Compound & Space group & Case & Functional & Remark & Result & experiment \\
\hline
Mo₂S₂SeTe & #156 & -1% biaxial strain parallel to (0001) & r²SCAN+rVV10 & - & mean electron effective mass 0.57 electron masses & - \\
Ni3As2Te2 & C2/m & - & DFT-r2SCAN & - & mean distance from the As site to its 5 nearest neighbours 2.460 Å & - \\
NaZrPO5 & C2/c & +3.6% biaxial strain in the (001) plane, other dimensions held & DFT-PBEsol & doubtful & hole mass (harmonic mean over directions) 0.871 m_e & - \\
B₄GaN₃P₂ & #160 & - & DFT-HSE06 & doubtful: it includes the strain energy of another functional's geometry & formation energy -0.37 eV per atom & - \\
AlCr & #221 & - & PBEsol+DMFT & not the ground state & theoretical band gap 0.00 eV & - \\
Pb₅SrTe₆ & #12 & +1.5% biaxial strain parallel to (001) & DFT-HSE06 & - & lattice constant a 8.147 Å; lattice constant b 14.11 Å; lattice constant c 7.926 Å; density 7.329 g/cm³; mean distance to the nearest neighbour 3.265 Å; shortest distance from Sr to its first shell of neighbours 3.326 Å & - \\
NaLaIn2I6 & R3 & -4.5% uniaxial strain along [0001] & DFT-r2SCAN & - & volume 44.6 Å³ per atom & - \\
La2YAg & I4/mmm & - & DFT-r2SCAN & - & theoretical band gap 0.00 eV & - \\
Au₃Cu & #59 & - & EAM (force field) & - & shear modulus (Hill average) 16.84 GPa; Young's modulus (Hill average) 49.12 GPa; energy relative to the Pm-3m structure -1.99 meV/atom; Poisson's ratio (Hill average) 0.459; longitudinal speed of sound in a polycrystal 3.523 km/s; transverse speed of sound in a polycrystal 0.972 km/s & - \\
In₂Pb₂Po₂S₃ & #164 & - & mBEEF & - & density of states within about 0.2 eV of the Fermi level 0.077 states/eV per atom & - \\
InN₂STi₄ & #187 & +2.4% biaxial strain parallel to (11-20) & HSEsol & - & density of states within about 0.2 eV of the Fermi level 0.391 states/eV per atom; energy relative to the unstrained cell 17.66 meV/atom; mean in-plane stress, positive in tension 8.662 GPa & - \\
CO₂ & #60 & - & MACE-MPA-0+D3(BJ) (machine-learned potential) & - & volume 17.5 Å³ per atom & CO2 (Pa-3): volume 14.82 Å³/atom (150 K, diffraction) \\
AgIn₅ & #65 & -0.8% biaxial strain parallel to (100) & DFT-r2SCAN & - & volume 24.2 Å³ per atom & - \\
R-Nb₂O₅ & - & uniaxially strained by +2.4% along [001] & DFT-PBEsol & - & energy relative to the unstrained cell 4.398 meV/atom; uniaxial stress, positive in tension 4.043 GPa & - \\
Co₄Cu₃Ni₅ & #25 & - & PET-OMat-S (machine-learned potential) & - & volume 11.1 Å³ per atom & - \\
MgHgSe2 & Pm & - & DFT-r2SCAN & - & energy relative to the Cm order 1.169 meV/atom & - \\